Experiment gives unstrained SiO2 (rutile (stishovite), P42/mnm) a highest zone-centre phonon of 967 cm⁻¹ (Raman scattering). We ran PBEsol on rutile-type SiO2 (-1.2% uniaxial strain along [110]) (remark: without LO-TO splitting) and found that its maximum zone-center phonon frequency (no LO-TO splitting) is 941 1/cm. When AlBPSb (P3m1) (at 6 GPa) is calculated with PBEsol (remark: without LO-TO splitting), the maximum zone-center phonon frequency (no LO-TO splitting) is 704 1/cm. When AgMgPdSn (F-43m) is calculated with LDA (remark: without LO-TO splitting), the maximum zone-center phonon frequency (no LO-TO splitting) is 227 1/cm. In the lab, unstrained SrO (Fm-3m) shows a highest zone-centre phonon of 227 cm⁻¹ (infrared dielectric response). We ran PBEsol on NaCl-type SrO (-3% biaxial strain in the (001) plane) (remark: without LO-TO splitting) and found that its maximum zone-center phonon frequency (no LO-TO splitting) is 270 1/cm. When NaN3 (R-3m) (started as R-3m) is calculated with PET-OMat-S (machine-learned potential) (remark: without LO-TO splitting), the maximum zone-center phonon frequency (no LO-TO splitting) is 2235 1/cm. We ran PBEsol on Cd2STe (R3m) (remark: without LO-TO splitting) and found that its maximum zone-center phonon frequency (no LO-TO splitting) is 258 1/cm. Experiment gives TiO2 (anatase, I41/amd) at ambient pressure a highest zone-centre phonon of 639 cm⁻¹ (powder, Raman). When anatase (TiO2) (at 3 GPa) is calculated with GFN1-xTB (tight binding) (remark: without LO-TO splitting), the maximum zone-center phonon frequency (no LO-TO splitting) is 553 1/cm. When CuAu-I ordered InGaAs2 is calculated with PBEsol (remark: without LO-TO splitting), the maximum zone-center phonon frequency (no LO-TO splitting) is 239 1/cm. We ran PBEsol on Zr2RuC (P6_3/mmc) (remark: without LO-TO splitting) and found that its maximum zone-center phonon frequency (no LO-TO splitting) is 535 1/cm. When MoP (P-6m2) at ambient pressure is measured, the highest zone-centre phonon is 409 cm⁻¹ (single crystal, Raman at room temperature). When WC-type MoP (at 8 GPa) is calculated with PET-OMAD-S (machine-learned potential) (remark: without LO-TO splitting), the maximum zone-center phonon frequency (no LO-TO splitting) is 425 1/cm. We ran PET-OMAD-S (machine-learned potential) on rock-salt ScAs (at 5 GPa) (remark: without LO-TO splitting) and found that its maximum zone-center phonon frequency (no LO-TO splitting) is 263 1/cm. Experiment gives Ba2MgWO6 (Fm-3m) a highest zone-centre phonon of 807 cm⁻¹ (300 K, Raman spectroscopy). When double perovskite Ba2MgWO6 (Fm-3m) is calculated with PBEsol (remark: without LO-TO splitting), the maximum zone-center phonon frequency (no LO-TO splitting) is 807 1/cm. When W2Ta (P-3m1) is calculated with EAM (force field) (remark: without LO-TO splitting), the maximum zone-center phonon frequency (no LO-TO splitting) is 186 1/cm. When MoAlN2 (P3m1) is calculated with PBEsol (remark: without LO-TO splitting), the maximum zone-center phonon frequency (no LO-TO splitting) is 732 1/cm. We ran PET-MAD-S 1.6 (machine-learned potential) on RuIrAgCu (P3m1) (remark: without LO-TO splitting) and found that its maximum zone-center phonon frequency (no LO-TO splitting) is 255 1/cm. We ran MACE-MPA-0 (machine-learned potential) on BeCdSSe (P3m1) (remark: without LO-TO splitting) and found that its maximum zone-center phonon frequency (no LO-TO splitting) is 517 1/cm. When RhGa (P2_13) is calculated with PET-OMAD-S (machine-learned potential) (remark: without LO-TO splitting), the maximum zone-center phonon frequency (no LO-TO splitting) is 252 1/cm. When Y2C (R-3m) (+3% uniaxial strain along [0001]) is calculated with r²SCAN (remark: without LO-TO splitting), the maximum zone-center phonon frequency (no LO-TO splitting) is 398 1/cm. When RuSe2 (Pa-3) is calculated with PET-OMAD-S (machine-learned potential) (remark: without LO-TO splitting), the maximum zone-center phonon frequency (no LO-TO splitting) is 271 1/cm. We ran PBE on Al2NP (P3m1) (remark: without LO-TO splitting) and found that its maximum zone-center phonon frequency (no LO-TO splitting) is 634 1/cm. As measured, CdSe (zincblende, F-43m) at ambient pressure has a zone-centre TO phonon of 169 cm⁻¹ (300 K). We ran PBEsol on cubic CdSe (F-43m) (at 3 GPa) (remark: without LO-TO splitting) and found that its maximum zone-center phonon frequency (no LO-TO splitting) is 184 1/cm. When rock-salt TaC (Fm-3m) is calculated with PBEsol (remark: without LO-TO splitting), the maximum zone-center phonon frequency (no LO-TO splitting) is 561 1/cm. We ran r²SCAN on Sc2Al (P6_3/mmc) (remark: without LO-TO splitting) and found that its maximum zone-center phonon frequency (no LO-TO splitting) is 309 1/cm. When Al2PSb (P3m1) (-3% biaxial strain in the (0001) plane) is calculated with PBEsol (remark: without LO-TO splitting), the maximum zone-center phonon frequency (no LO-TO splitting) is 424 1/cm. We ran PBEsol on Be (P6_3/mmc) (remark: without LO-TO splitting) and found that its maximum zone-center phonon frequency (no LO-TO splitting) is 702 1/cm. Experimentally, Ga (Cmce) at ambient pressure has a highest zone-centre phonon of 246 cm⁻¹ (Raman scattering). We ran MACE-MPA-0 (machine-learned potential) on Ga (Cmce) (at 20 GPa) (remark: doubtful: it relaxed to a cell whose proportions differ from the given one's by over 8%; without LO-TO splitting) and found that its maximum zone-center phonon frequency (no LO-TO splitting) is 316 1/cm. When Pt2CuAl (P3m1) is calculated with PBEsol (remark: without LO-TO splitting), the maximum zone-center phonon frequency (no LO-TO splitting) is 367 1/cm. Experiment gives Ge (diamond type, Fd-3m) a highest zone-centre phonon of 301 cm⁻¹ (Raman scattering). When 4H-Ge is calculated with PBEsol (remark: without LO-TO splitting), the maximum zone-center phonon frequency (no LO-TO splitting) is 283 1/cm. We ran LDA on MgAgSn (F-43m) (remark: without LO-TO splitting) and found that its maximum zone-center phonon frequency (no LO-TO splitting) is 204 1/cm. As measured, unstrained ZnSe (zinc blende, F-43m) has a highest zone-centre phonon of 205 cm⁻¹ (powder, 300 K, Raman scattering). We ran PBE on sphalerite ZnSe (-1% biaxial strain in the (111) plane) (remark: without LO-TO splitting) and found that its maximum zone-center phonon frequency (no LO-TO splitting) is 200 1/cm. When CsSn (Cmcm) is calculated with PBEsol (remark: without LO-TO splitting), the maximum zone-center phonon frequency (no LO-TO splitting) is 145 1/cm. When CuInO2 (3-layer polytype, R-3m) is measured, the highest zone-centre phonon is 678 cm⁻¹ (powder, Raman). We ran PBEsol on CuInO2 (I-42d) (remark: without LO-TO splitting) and found that its maximum zone-center phonon frequency (no LO-TO splitting) is 512 1/cm.